| Formula | Symmetry | Functional | Result | lab value |
|---|---|---|---|---|
| AlGa2N3 | P3m1, trigonal | PBEsol | second-order elastic constant C33 406.9 GPa; second-order elastic constant C44 94.61 GPa | - |
| Zr2MgCaP4 | P4/mmm, tetragonal | PBE | second-order elastic constant C33 224.4 GPa; second-order elastic constant C44 42.66 GPa; Poisson's ratio ν_H in the Hill approximation 0.254; v_L (polycrystal) 6.582 km s⁻¹; speed of sound (shear waves, polycrystal) 3.780 km s⁻¹; Debye temperature from elastic constants 462.6 K | - |
| Ga4TeSeS2 | P3m1, trigonal | PBE+D3(BJ) | second-order elastic constant C33 38.06 GPa; second-order elastic constant C44 10.37 GPa | - |
| Al2PSb | P-4m2 | PBE | second-order elastic constant C33 96.73 GPa; second-order elastic constant C44 45.00 GPa; Poisson's ratio ν_H in the Hill approximation 0.259; hardness (Vickers, empirical estimate) 5.461 GPa; v_L (polycrystal) 5.712 km s⁻¹; speed of sound (shear waves, polycrystal) 3.258 km s⁻¹ | - |
| hexagonal sodium phosphide | - | PBEsol | second-order elastic constant C33 61.95 GPa; second-order elastic constant C44 11.23 GPa; Poisson's ratio ν_H in the Hill approximation 0.253; v_L (polycrystal) 5.081 km s⁻¹; speed of sound (shear waves, polycrystal) 2.921 km s⁻¹; Debye temperature from elastic constants 339.2 K | - |
| CdPb2I6 | P3m1, trigonal | rev-vdW-DF2 | second-order elastic constant C33 20.16 GPa; second-order elastic constant C44 6.09 GPa; hole effective mass (harmonic mean over directions) 0.864 m₀ | - |
| Sr4As2O | I4/mmm, tetragonal | LDA | second-order elastic constant C33 109.7 GPa; second-order elastic constant C44 31.38 GPa; Poisson's ratio ν_H in the Hill approximation 0.228; v_L (polycrystal) 4.779 km s⁻¹; speed of sound (shear waves, polycrystal) 2.838 km s⁻¹; Debye temperature from elastic constants 315.9 K | - |
| MgSr3O4 | P4/mmm, tetragonal | r2SCAN | second-order elastic constant C33 185.6 GPa; second-order elastic constant C44 57.98 GPa; Poisson's ratio ν_H in the Hill approximation 0.235; v_L (polycrystal) 6.176 km s⁻¹; speed of sound (shear waves, polycrystal) 3.636 km s⁻¹; Debye temperature from elastic constants 479.9 K | - |
| PdLi3 | I4/mmm, tetragonal | PBEsol | second-order elastic constant C33 39.52 GPa; second-order elastic constant C44 32.17 GPa; Poisson's ratio ν_H in the Hill approximation 0.374; v_L (polycrystal) 3.793 km s⁻¹; speed of sound (shear waves, polycrystal) 1.700 km s⁻¹; Debye temperature from elastic constants 235.8 K | - |
| Be2SbI | P3m1, trigonal | PBE+D3(BJ) | second-order elastic constant C33 32.89 GPa; second-order elastic constant C44 13.64 GPa; Poisson's ratio ν_H in the Hill approximation 0.196 | - |
| wurtzite GaN | P63mc | LDA | second-order elastic constant C33 402.6 GPa; second-order elastic constant C44 94.65 GPa; Poisson's ratio ν_H in the Hill approximation 0.264; hardness (Vickers, empirical estimate) 16.83 GPa; v_L (polycrystal) 7.488 km s⁻¹; speed of sound (shear waves, polycrystal) 4.242 km s⁻¹ | C33 = 398 GPa (wurtzite, single crystal, bulk), C44 = 105 GPa (298 K), Poisson's ratio = 0.18 (single crystal, 298 K), microindentation hardness = 10.2 GPa (wurtzite), longitudinal speed of sound = 8 km/s (wurtzite), transverse speed of sound = 4.444 km/s (single crystal, average of measured single-crystal elastic constants) |
| SnPbO2 | P4mm, tetragonal | rev-vdW-DF2 | second-order elastic constant C33 28.96 GPa; second-order elastic constant C44 23.11 GPa; Poisson's ratio ν_H in the Hill approximation 0.269 | - |